Computed values

[DFT-PBEsol] U₂SiGeO₈ (No. 82): a-axis lattice constant = 5.019 Å, lattice parameter c = 11.01 Å
[DFT-r2SCAN] Ca₆GaAl (No. 139): a-axis lattice constant = 5.316 Å, lattice parameter c = 19.10 Å, D_calc = 2.074 g/cm^3, average nearest-neighbor distance ⟨dNN⟩ = 3.340 Å, smallest interatomic separation = 3.200 Å
[DFT-HSE06] MgGeNb₂O₈ (No. 8): a-axis lattice constant = 12.46 Å, b lattice parameter = 3.806 Å, lattice parameter c = 6.569 Å
[DFT-HSE06] BeCdSe₂ (No. 33): a-axis lattice constant = 6.786 Å, b lattice parameter = 8.024 Å, lattice parameter c = 6.516 Å, D_calc = 5.229 g/cm^3, average nearest-neighbor distance ⟨dNN⟩ = 2.339 Å, smallest interatomic separation = 2.231 Å
[r²SCAN+rVV10] ZrReSe4 (C2/m): a-axis lattice constant = 12.19 Å, b lattice parameter = 6.952 Å, lattice parameter c = 6.717 Å, D_calc = 7.248 g/cm^3, average nearest-neighbor distance ⟨dNN⟩ = 2.558 Å, angle between the a and c axes of the conventional cell = 107.3 degrees
[DFT-r2SCAN] Ti₄ZnInO₂ (No. 187), Sn_Ti (site 1 of 2), on 1 of 16 sublattice sites: a-axis lattice constant = 3.050 Å, lattice parameter c = 13.90 Å, average nearest-neighbor distance at the 3-coordinate dopant site = 2.790 Å, volume change per atom = 3.157 %
[DFT-r2SCAN] BaRh₃Zn₂ (No. 191): a-axis lattice constant = 5.628 Å, lattice parameter c = 3.953 Å, D_calc = 8.833 g/cm^3, average nearest-neighbor distance ⟨dNN⟩ = 2.674 Å, mean separation ⟨d⟩ between barium and its 18 closest neighbors = 3.376 Å
[DFT-r2SCAN] BaCuBi (No. 109): a-axis lattice constant = 4.766 Å, lattice parameter c = 16.25 Å, D_calc = 7.375 g/cm^3, average nearest-neighbor distance ⟨dNN⟩ = 3.009 Å, smallest interatomic separation = 2.725 Å
[DFT-r2SCAN] Sc2ZnAl3 (R-3m): a-axis lattice constant = 5.346 Å, lattice parameter c = 12.79 Å, D_calc = 3.719 g/cm^3, average nearest-neighbor distance ⟨dNN⟩ = 2.781 Å, mean separation ⟨d⟩ between scandium and its 16 closest neighbors = 3.144 Å
[r²SCAN+D3(BJ)] Ta₂Se (No. 129): a-axis lattice constant = 3.367 Å, lattice parameter c = 9.918 Å; vs experiment: a = 3.375, c = 9.832 Å
[DFT-PBEsol] α′-CoFe, Ge_Fe, on 1 of 16 sublattice sites: a-axis lattice constant = 2.803 Å, average nearest-neighbor distance at the 8-coordinate dopant site = 2.439 Å, volume change per atom = 0.191 %
[DFT-r2SCAN] La₃NbO₇ (No. 63): a-axis lattice constant = 11.19 Å, b lattice parameter = 7.561 Å, lattice parameter c = 7.785 Å; vs experiment: a = 11.167, b = 7.629, c = 7.753 Å (diffraction, on the paper's own axes)